First-principles data

Compound  Space group  System  expt.  Functional  Remark  Result
MgZnSnO4  Imma  -  -  mBJ  -  calculated bandgap energy 2.5 eV
rutile magnesium fluoride  -  -  band gap = 12.4 eV (reflectance)  HSE06@PBE  -  calculated widest gap in the density of states around EF 9.374 eV; calculated HOMO-LUMO energy gap ΔEHL 9.374 eV
3R-molybdenum diselenide  R3m  2D form, 3-layer slab  -  optB88-vdW  doubtful  CBM depth below vacuum 4.1 eV
Au2Ag7InSn2  Amm2  -  -  PBE  doubtful: it includes the strain energy of another functional's geometry  ΔHf 0.1 eV/atom
GaAlSb2(11-20) surface  R3m  8.8 Å thick film  -  revPBE  -  CBM depth below vacuum 3.7 eV
LiAg3C2O6  P1  -  -  PBEsol  doubtful: the cell and its end members may not have kept one structure  formation energy referenced to the P21/m phases of Ag2CO3 and Li2CO3 18.70 meV atom⁻¹
Ti2Ta2NbVC6  Amm2  -  -  r2SCAN  -  DOS within ~0.4 eV of EF 0.376 states/eV per atom; formation energy referenced to the I4mm phases of TiTaNbC3 and TiTaVC3 6.035 meV atom⁻¹
RuNiAl2(110) surface  P4/mmm  12.6 Å thick film  -  PET-OMat-S (machine-learned potential)  -  surface energy σ 1.9 J/m^2
cinnabar mercuric telluride(10-10) surface  -  15.1 Å thick film  -  PBE+D3(BJ)  doubtful: it includes the strain energy of another functional's geometry  surface energy σ 0.4 J/m^2
Sn5GeSi10  P2  Mg substituting for Sn (site 2 of 4), 1 in 10  -  r2SCAN  -  calculated HOMO-LUMO energy gap ΔEHL 0.000 eV
Cd3HgTe4  Cm  -  -  PBEsol+D3(BJ)  doubtful: it includes the strain energy of another functional's geometry  ΔHf -0.2 eV/atom
MnCrAl2O4Cl4  Fmm2  2D form, 2-layer slab  -  rVV10  -  cleavage energy Ecl 0.3 J/m^2
cotunnite-type calcium hydride(010) surface  Pnma  3.5 Å thick film  -  PBEsol  -  surface energy σ 0.7 J/m^2
rutile stannic oxide  -  neutral O self-interstitial (O_{i}), 24-atom host supercell, O-rich regime  -  PBE  -  energy of formation 2.4 eV
TaWN2  P3m1  -  -  MACE-MPA-0 (machine-learned potential)  -  ΔHf -0.5 eV/atom
1T-hafnium disulphide  P-3m1  2D form, 4-layer slab  -  PBE+D3(BJ)  -  E_vac − E_VBM 6.3 eV
KSbP2S7  C2  neutral Sb-on-S antisite (SbS) (site 1 of 4), 33-atom simulation cell, with respect to the elemental phases  -  AM05  doubtful: it includes the strain energy of another functional's geometry  energy of formation 1.8 eV
NiPtO4  P2/m  2D form, 2-layer slab  -  r2SCAN+rVV10  -  CBM depth below vacuum 7.1 eV
Sn3Ge2SiN8  Imm2  Bi substituting for Ge, 1 in 4  -  r2SCAN  -  substitution energy 3.4 eV
Ba4HfZr3S12  P-1  -  -  PBEsol  -  volume 24 Å^3/atom
Ga2SeS  Cm  -  -  PBE+D3(BJ)  -  me* 0.16 m₀
MoCrS2Se2  P3m1  P replacing S (PS) (next to 3 Mo), P doping level: 25%  -  rev-vdW-DF2  doubtful  total spin moment ms of the cell 0.308 μB; maximum local spin moment 0.125 μB
Ti3Co3GeSi2  P31m  neutral Ge-on-Si antisite (GeSi), calculated in a cell of 27 atoms  -  PBE  -  DOS within ~0.4 eV of EF 0.752 states/eV per atom; spin polarization P close to the Fermi level 0.52 %; maximum local spin moment 0.034 μB
SnGeSi6  R3m  -  -  PBE0  -  calculated widest gap in the density of states around EF 1.397 eV; calculated HOMO-LUMO energy gap ΔEHL 1.397 eV
TiGeO4(010) surface  Cmmm  9.6 Å thick film  -  PBE  -  E_vac − E_VBM 7.4 eV
Si2CGe(11-20) surface  R3m  5.1 Å thick film  -  PBEsol  -  electron work function 4.8 eV
W3Ge2Si4(110) surface  C2/m  7.6 Å thick film  -  PBEsol  -  DOS within ~0.2 eV of EF 0.468 states/eV per atom
CdZn2O3  P21  Ni replacing Zn (NiZn) (site 2 of 2), site fraction 1/8  -  r2SCAN+rVV10  doubtful: it includes the strain energy of another functional's geometry  substitution energy 1.7 eV
chalcopyrite magnesium silicon arsenide  -  -  -  PBEsol  doubtful  static εr 13
antifluorite lithia  -  -  band gap = 8.0 eV  GW (G0W0 from PBEsol)  -  calculated bandgap energy 7.3 eV
AlTaN2O  Cc  -  -  B3LYP  -  calculated bandgap energy 4.6 eV
w-boron nitride(10-10) surface  -  11.0 Å thick film  -  PET-OMat-S (machine-learned potential)  -  surface energy σ 2.0 J/m^2